1. AlNiS2 in I212121, no. 24: r²SCAN elastic modulus c11 115 GPa, elastic modulus c12 72.6 GPa, elastic modulus c13 73.0 GPa, elastic modulus c22 140 GPa, elastic modulus c23 77.8 GPa, elastic modulus c33 126 GPa
2. SrLaFe2O6 in R32: r2SCAN+U La 5d orbital occupancy per atom 1.1, occupied La 5d band centre relative to E_F -3.58 eV, La 4f orbital occupancy per atom 0.2, occupied La 4f band centre relative to E_F -2.72 eV, Fe 3d orbital occupancy per atom 5.6, occupied Fe 3d band centre relative to E_F -6.51 eV
3. Mg2Ag3Zn in Cmmm: r²SCAN mean atoms-in-molecules (AIM) basin volume for Mg 6.2 Å³, mean atoms-in-molecules (AIM) basin volume for Ag 25.4 Å³, mean atoms-in-molecules (AIM) basin volume for Zn 14.4 Å³
4. Al2LaCaSi2 in P-3m1, no. 164: r²SCAN electric field gradient (EFG) V_zz at silicon nuclei 0.21 ×10²¹ V/m², η of the EFG at Si 0.00
5. Cs2AmAs2O8 in I41/amd, no. 141: r²SCAN 300 K effective density of valence-band states N_V 4.6e+20 per cm³, ΔE to next VB (same spin) 0.00 eV, separation of the valence-band edges of the two spin channels 0.32 eV
6. AgLaSrTe3 in P21/m, no. 11: r2SCAN+rVV10 elastic modulus c44 15.9 GPa, elastic modulus c55 14.9 GPa, elastic modulus c66 31.5 GPa, elastic modulus c15 -2.9 GPa, elastic modulus c25 -0.9 GPa, elastic modulus c35 -1.5 GPa
7. Sc4BBi2 in I4/mmm: r²SCAN Im ε_inter at ħω = 0.5 eV 17, Im ε_inter at ħω = 0.75 eV 17, Im ε_inter at ħω = 1 eV 23, Im ε_inter at ħω = 1.25 eV 17, Im ε_inter at ħω = 1.5 eV 15, Im ε_inter at ħω = 2 eV 13
8. Ca5Sr2Ba4 in C2/m, no. 12: r²SCAN Ba–Ca nearest-neighbor distance 3.97 Å, Ba–Sr nearest-neighbor distance 4.01 Å, shortest Ca–Ca distance 4.02 Å
9. C13H15NO2 in P-1: r2SCAN+rVV10 electron effective mass along the a axis 3.1 m_e, effective mass of electrons at an angle of 4° to the crystallographic c axis 39 m_e
10. InBi (indium monobismuthide) in I4/m, no. 87: r2SCAN+rVV10 In–Bi nearest-neighbor distance 3.15 Å
11. Bi3Rh2La in Pmc21, no. 26: r²SCAN Re ε_r at 633 nm wavelength 1.4, imaginary permittivity ε″ at 633 nm 19
12. alpha-eucryptite (AlLiSiO4): r2SCAN shifted to the HSE06 gap ordinary refractive index at 589 nm 1.56, refractive index at 589 nm for light polarized along c 1.57 [observed: refractive index = 1.572 (for visible light polarised in the basal plane), refractive index = 1.586 (for visible light polarised along c)]